Computed values

Task: estimate the PET-OMAD-S (machine-learned potential) result for Ta$_{2}$Ni (space group #225).
Answer: volume per atom 17 Å³/atom
As measured, Ta2Ni (I4/mcm) has a volume of 15.69 Å³/atom (diffraction).

Q: What does DFT-r2SCAN give for Hf2ZrCN (space group R3m) (-1.5% biaxial strain in the (0001) plane, other dimensions held)?
A: The average nearest-neighbor distance ⟨d$_{NN}$⟩ is 2.221 Å, the min. C–1NN distance is 2.202 Å and the longest C bond length in the first coordination shell is 2.353 Å.

Q: What does GW (G₀W₀@PBE) give for trigonal NbLiO$_{3}$ (+2.4% biaxial strain in the (11-20) plane)?
A: The computed E$_{g}$^dir is 4.992 eV.
Experimentally, unstrained NbLiO3 (R3c) has a smallest direct gap of 4.12 eV (optical absorption).

Task: estimate the DFT-r2SCAN result for W$_{2}$SeTe$_{3}$ (space group #156) (remark: doubtful: it includes the strain energy of another functional's geometry).
Answer: formation energy -0.2 eV atom⁻¹

Q: What does PBE+D3(BJ) give for PbGeF8 (space group C2/m)?
A: The effective mass of electrons is 0.87 mₑ.

Q: What does DFT-PBEsol give for Nb$_{3}$Hf$_{2}$C$_{2}$N$_{3}$ (space group #12)?
A: The formation energy is -1.3 eV atom⁻¹.

Task: estimate the PBE+D3(BJ) result for W$_{4}$SSe$_{7}$ (space group #156) (-3% uniaxial strain along [11-20]).
Answer: computed E$_{g}$^dir 1.279 eV

Task: estimate the PET-MAD-S 1.6 (machine-learned potential) result for AlGaBP$_{3}$ (space group #156).
Answer: C$_{44}$ 54.62 GPa

Task: estimate the PBE+D4 result for simple cubic Bi.
Answer: volume per atom 34 Å³/atom
When Bi (R-3m) is measured, the volume is 35.39 Å³/atom (diffraction).

Q: What does DFT-PBE give for Fe2CuNi5 (space group Pmmm) (+0.5% biaxial strain in the (001) plane)?
A: The volume per atom is 11 Å³/atom.

Task: estimate the PBE+U result for V$_{3}$Ni$_{2}$SbO$_{8}$ (space group #5).
Answer: unit cell dimension a 10.46 Å, b-axis lattice constant 6.040 Å, c-axis length 6.354 Å and lattice angle β of the conventional cell 123.4 deg

Task: estimate the SevenNet-l3i5 (machine-learned potential) result for modderite (CoAs).
Answer: formation energy -0.3 eV atom⁻¹
Experimentally, CoAs (Pnma) has a formation enthalpy of -56.9 kJ/mol.

Q: What does DFT (LDA) give for Al$_{2}$AsN (space group #123) (-1.5% uniaxial strain along [100])?
A: The electronic DOS in a window of about ±0.2 eV centered on the Fermi energy is 0.161 states/eV per atom, the mean Fermi velocity ⟨v$_{F}$⟩ is 4.037 10⁵ m/s, the ΔE vs. the undeformed cell is 1.638 meV per atom and the tension-positive uniaxial stress is -2.662 GPa.

Task: estimate the DFT-PBE result for GaAuSi (space group #216).
Answer: volume per atom 19 Å³/atom

Task: estimate the DFT-PBE result for CoMo (space group #166).
Answer: electronic DOS in a window of about ±0.4 eV centered on the Fermi energy 1.127 states/eV per atom and maximum spin magnetic moment on a single atom 0.985 μB

Task: estimate the DFT-PBE result for thortveitite (Sc$_{2}$Si$_{2}$O$_{7}$) (space group #12) (-2% biaxial strain in the (001) plane).
Answer: longest Sc bond length in the first coordination shell 2.177 Å and perpendicular strain ε$_{⊥}$ along the (001) normal 1.994 %